Computed values

With GGA-PBEsol, we obtain for Ga2AlSb3 (Imm2) (-3% uniaxial strain along [100], other dimensions held) an average nearest-neighbor distance of 2.620 Å, a shortest Al–neighbor distance in the first coordination shell of 2.631 Å and a distance from aluminum to the furthest atom in its first coordination sphere of 2.655 Å.
Calculations on Sn2Si7C (P1) with SevenNet-l3i5 (machine-learned potential) (remark: doubtful: it relaxed to a cell whose proportions differ from the given one's by over 8%) yield a softest optical mode frequency at q = 0 (negative if unstable) of 53.92 cm-1.
Calculations on MgHg3S2Se2 (Amm2) with SevenNet-0 (machine-learned potential) yield a softest optical mode frequency at q = 0 (negative if unstable) of 19.91 cm-1.
With MACE-MPA-0 (machine-learned potential), we obtain for tetragonal HfMo2SnO8 (hafnium molybdenum tin oxide) (P-4m2, tetragonal) a bulk modulus B of 210 GPa.
Calculations on a sheet of platinum(IV) selenide with HSEsol yield an electron affinity χ of 4.29 eV.
Calculations on coesite (SiO2) (C2/c) (-3% biaxial strain in the (001) plane) with AM05 yield a computed minimum vertical band gap of 6.235 eV. When unstrained SiO2 (P42/mnm) is measured, the optical gap is 8.75 eV (single crystal, 290 K, optical absorption threshold).
With GGA-PBE, we obtain for cubic Cs2NaFeF6 (cesium sodium iron fluoride) (Fm-3m, cubic) (remark: doubtful: it includes the strain energy of another functional's geometry) a formation enthalpy of -2.81 eV/atom.
Calculations on orthorhombic CdHgZnTe3 (cadmium mercury zinc telluride) (Imm2, orthorhombic) (biaxially strained by -3% in the (001) plane) with CHGNet 0.3.0 (machine-learned potential) yield an average volume per atom of 33.8 A^3/atom.
With GGA-PBE, we obtain for tetragonal GeSc2Se2Te2 (I-4m2, tetragonal) ((001) plane strained biaxially by +1.6%, remaining dimensions unchanged) a strain energy Es of 5.290 meV/atom and a half-trace of the in-plane stress tensor (compression negative) of 2.108 GPa.
Calculations on orthorhombic GaAlNP (Pmm2, orthorhombic) (biaxially strained by +2% in the (001) plane) with r2SCAN+D3(BJ) yield a computed minimum vertical band gap of 0.300 eV.
Calculations on trigonal YAl4BN6 (P3m1, trigonal) with GGA-PBE yield a computed energy gap of 2.75 eV.
With WC, we obtain for orthorhombic CsCu2Br3 (cesium copper bromide) (Cmcm, orthorhombic) a softest optical mode frequency at q = 0 (negative if unstable) of 18.22 cm-1.
Calculations on trigonal SnGe6C (P3m1, trigonal) ([0001] axis strained uniaxially by +2%) with MS2 yield a DOS near EF (about ±0.2 eV) of 0.051 states/eV per atom.
Calculations on trigonal CdZnSSe (P3m1, trigonal) with r²SCAN yield a formation enthalpy of -0.80 eV/atom.
Calculations on TaNb3AsP3 (Pmm2) (+0.75% uniaxial strain along [100]) with MACE-MPA-0 (machine-learned potential) yield a strain energy Es of 0.767 meV/atom and a σ (uniaxial, tension positive) of 2.038 GPa.
With PET-OMat-S (machine-learned potential), we obtain for In2GaAlN4 (Cm) (+1.6% biaxial strain in the (001) plane) a strain energy Es of 5.404 meV/atom and a half-trace of the in-plane stress tensor (compression negative) of 3.974 GPa.
Calculations on Al3PAs2 (P3m1) (+0.5% biaxial strain in the (0001) plane) with GGA-PBEsol yield a strain energy Es of 0.540 meV/atom and a half-trace of the in-plane stress tensor (compression negative) of 0.824 GPa.
With GGA-PBE, we obtain for monoclinic Nb3TiO8 (niobium titanium oxide) (C2/m, monoclinic) ((001) plane strained biaxially by -4.5%, remaining dimensions unchanged) an average nearest-neighbor distance of 1.966 Å, a shortest Ti–neighbor distance in the first coordination shell of 1.948 Å and a distance from titanium to the furthest atom in its first coordination sphere of 1.973 Å.
With GGA-PBEsol, we obtain for trigonal TiMoN2 (titanium molybdenum nitride) (P3m1, trigonal) (biaxially strained by -3% in the (10-10) plane) a computed energy gap of 0.00 eV.
Calculations on orthorhombic intermetallic Co3Cu3Ni2 (Pmm2, orthorhombic) with GGA-PBEsol yield a DOS near EF (about ±0.2 eV) of 1.177 states/eV per atom, a DOS spin polarization near EF of -69.66 % and a maximum site-projected spin moment of 1.597 μB.
With PBE+D3(BJ), we obtain for trigonal VSnS2Se2 (P3m1, trigonal) a computed energy gap of 0.00 eV.
With PBE+U, we obtain for hexagonal MgZnO2 (magnesium zinc oxide) (P-6m2, hexagonal) (biaxially strained by -0.75% in the (10-10) plane) an average volume per atom of 11.2 A^3/atom.
Calculations on orthorhombic SnZnO2 (tin zinc oxide) (Aem2, orthorhombic) with LDA yield an electron band mass of 0.65 mₑ.
Calculations on tetragonal Sr3Ti2SnO9 (strontium titanium tin oxide) (P4/mmm, tetragonal) with GGA-PBE yield an average volume per atom of 12.8 A^3/atom.
Calculations on LiCuIn2Se4 (I-4) (-0.5% biaxial strain in the (001) plane) with GGA-PBEsol yield an electron band mass of 0.07 mₑ.
With vdW-DF-cx, we obtain for bcc indium metal (remark: doubtful) a ⟨vF⟩ of 14.23 10⁵ m/s.
Calculations on cubic elemental sodium (Fm-3m, cubic) with MACE-MPA-0 (machine-learned potential) yield an average volume per atom of 36.5 A^3/atom. As measured, Na (Im-3m) has a volume of 39.49 Å³/atom (293 K, diffraction).
With HSE06, we obtain for Cd6S3SeTe2 (P3m1) a computed energy gap of 0.88 eV.
With MACE-MPA-0 (machine-learned potential), we obtain for RbSn2P3O12 (R-3) a formation enthalpy of -2.26 eV/atom.
With PET-OMAD-S+D3(BJ) (machine-learned potential), we obtain for trigonal HfSSe (P3m1, trigonal) ([1-100] axis strained uniaxially by -0.75%) an average volume per atom of 21.3 A^3/atom.
With PET-MAD-S 1.6 (machine-learned potential), we obtain for trigonal HfZrTiN3 (hafnium zirconium titanium nitride) (P3m1, trigonal) (biaxially strained by +3% in the (0001) plane) an average volume per atom of 11.6 A^3/atom.
With TPSS, we obtain for Sc2InAl3N6 (Cm) (remark: doubtful: it includes the strain energy of another functional's geometry) a formation enthalpy of -1.18 eV/atom.